Simulation summary

| formula | symmetry | system | measured | functional | volume per atom [Å³ per atom] |
|---|---|---|---|---|---|
| orthorhombic W<sub>3</sub>MoS<sub>6</sub>Se<sub>2</sub> | Imm2, orthorhombic | (010) biaxial strain, ε = +2% | - | PET-MAD-S 1.6+D3(BJ) (machine-learned potential) | 19.3 |
| Li2BiNbO6 | Amm2 | -1.5% uniaxial strain along [010] | - | DFT-PBEsol | 15.0 |
| perovskite lanthanum indium oxide | - | - | volume = 13.97 Å³/atom (295 K, diffraction) | MACE-MPA-0 (machine-learned potential) | 14.4 |
| orthorhombic La<sub>4</sub>N<sub>2</sub>Se<sub>3</sub> | Pnnm, orthorhombic | - | - | DFT-PBE | 26.3 |
| tetragonal Li<sub>4</sub>Hf<sub>2</sub>SiGeO<sub>10</sub> | P-4m2, tetragonal | - | - | MACE-MPA-0 (machine-learned potential) | 11.4 |
| GaSn3 | Fm-3m | - | - | DFT-PBEsol | 24.7 |
| orthorhombic WMoN<sub>2</sub> | Imm2, orthorhombic | uniaxial strain ∥ [010]: +0.5% | - | DFT-PBEsol | 9.9 |
| hexagonal Cs<sub>6</sub>MnO<sub>4</sub> | P6<sub>3</sub>mc, hexagonal | - | - | PBE+U | 29.3 |
| monoclinic bismuth disulfide (BiS<sub>2</sub>) | C2/m, monoclinic | - | - | r2SCAN+D3(BJ) | 24.0 |
| orthorhombic hafnium zirconate (HfZrO<sub>4</sub>) | Cmmm, orthorhombic | - | - | WC | 12.6 |
| tetragonal Sr<sub>2</sub>Cu<sub>3</sub>O<sub>4</sub>Cl<sub>2</sub> | I4/mmm, tetragonal | - | volume = 17.07 Å³/atom (diffraction) | DFT-PBEsol | 16.9 |
| orthorhombic Sc<sub>5</sub>InN<sub>6</sub> | Cmmm, orthorhombic | (100) biaxial strain, ε = +2% | - | SevenNet-l3i5 (machine-learned potential) | 12.1 |
| monoclinic Ga<sub>8</sub>Se<sub>7</sub>S | Pm, monoclinic | - | - | rev-vdW-DF2 | 24.5 |
| monoclinic Mg<sub>7</sub>IrCo<sub>4</sub> | Cm, monoclinic | - | - | DFT-PBE | 18.8 |
| In6N5P | P3m1 | -1.6% biaxial strain in the (0001) plane | - | DFT-r2SCAN | 16.7 |
| AgAu3O2 | R-3m | - | - | PBE+U+D3(BJ) | 17.7 |